First-principles data

crystal, symmetry, method, volume per atom [Å^3/atom], lab value
Ag₃Sn, "I4/mmm, No. 139", DFT (PBEsol), 18.2, Ag3Sn (Pmmn): volume 18.49 Å³/atom (diffraction)
Ba₂SrMnS₄O₂, "I4/mmm, No. 139", DFT (PBEsol), 22.0, -
BaPbHfZrO₆, "Cm, No. 8", HSE06 hybrid DFT, 14.5, -
CuPSe, "Pnma, No. 62", r2SCAN meta-GGA, 19.3, -
NbVNi₆, "Pmm2, No. 25", r2SCAN meta-GGA, 11.5, -
WTiSiC₃, "P3m1, No. 156", r2SCAN meta-GGA, 12.1, -
CdHg₂SSe₂, "Cmc2₁, No. 36", Stillinger-Weber (force field), 27.0, -
ZrCoNiZn, "F4̄3m, No. 216", r2SCAN meta-GGA, 13.6, -
Mg₂CdY₃Cu₃, "Amm2, No. 38", HSEsol, 20.8, -
Ca₄MgTeS₄, "Immm, No. 71", optB88-vdW, 23.9, -
V3CoNi2Si3, P3m1, r2SCAN meta-GGA, 13.4, -
Pb₄Sn₄Se₂TeS₅, "Pm, No. 6", DFT (PBEsol), 26.2, -